First-principles data

## perovskite KTaO3
optB88-vdW results
computed largest eigenvalue gap in the neighborhood of the Fermi level: 2.193 eV
computed energy gap between occupied and unoccupied states: 2.193 eV
lab value: band gap = 3.57 eV (cubic perovskite, electroreflectance)

## monoclinic Co1 I3 [C2/m, no. 12], Te dopant on an I site (site 1 of 2), substitution level 1/24
BEEF-vdW results
computed largest eigenvalue gap in the neighborhood of the Fermi level: 0.344 eV
computed energy gap between occupied and unoccupied states: 0.344 eV

## 3R-CuGaO2, Mo dopant on a Ga site, 25% Mo-doped
r²SCAN results
computed largest eigenvalue gap in the neighborhood of the Fermi level: 0.758 eV
computed energy gap between occupied and unoccupied states: 0.758 eV
lab value: undoped CuGaO2 (R-3m): band gap = 2.55 eV (powder, optical absorption)

## monoclinic ordered MgHf0.5Ti1.5O5 [Cm, no. 8], neutral Ti monovacancy (site 3 of 3), 48-atom supercell
r²SCAN results
remark: doubtful
computed largest eigenvalue gap in the neighborhood of the Fermi level: 2.252 eV

## rhombohedral Cs3 F3 O3 Te1 [R3, no. 146], Cl dopant on a F site, substitution level 1/9
HSEsol results
computed largest eigenvalue gap in the neighborhood of the Fermi level: 4.448 eV
computed energy gap between occupied and unoccupied states: 4.448 eV

## ZnAl2O4 spinel, As dopant on a Zn site, substitution level 1/4
r²SCAN results
computed largest eigenvalue gap in the neighborhood of the Fermi level: 1.062 eV
computed energy gap between occupied and unoccupied states: 1.062 eV

## triclinic Cd5 S1 Te6 Zn2 [P1, no. 1], neutral S interstitial, 28-atom supercell
evGW@r2SCAN results
computed largest eigenvalue gap in the neighborhood of the Fermi level: 1.501 eV
computed energy gap between occupied and unoccupied states: 1.501 eV

## Rb9BaCu2Sb4 [P1], far pair
LDA results
computed largest eigenvalue gap in the neighborhood of the Fermi level: 0.218 eV
computed energy gap between occupied and unoccupied states: 0.000 eV

## Ga2B5P6Sb [R3m]
HSE03+SOC results
computed largest eigenvalue gap in the neighborhood of the Fermi level: 0.396 eV
computed energy gap between occupied and unoccupied states: 0.396 eV

## GeSi7 [P-4m2], neutral Ge vacancy, 64-atom cell
HSE06 results
computed largest eigenvalue gap in the neighborhood of the Fermi level: 0.256 eV
computed energy gap between occupied and unoccupied states: 0.256 eV
largest atomic spin magnetic moment: 0.000 Bohr magnetons

## triclinic ordered In0.125Ga0.75Al0.125P [P1, no. 1], neutral P monovacancy (site 6 of 8), 32-atom supercell
HSE06 results
computed largest eigenvalue gap in the neighborhood of the Fermi level: 0.229 eV
computed energy gap between occupied and unoccupied states: 0.000 eV

## YSc4Al3N8 [R3m], As substituting for N (site 7 of 8), 3.12% As
GW (G0W0@r2SCAN) results
computed largest eigenvalue gap in the neighborhood of the Fermi level: 0.901 eV
computed energy gap between occupied and unoccupied states: 0.901 eV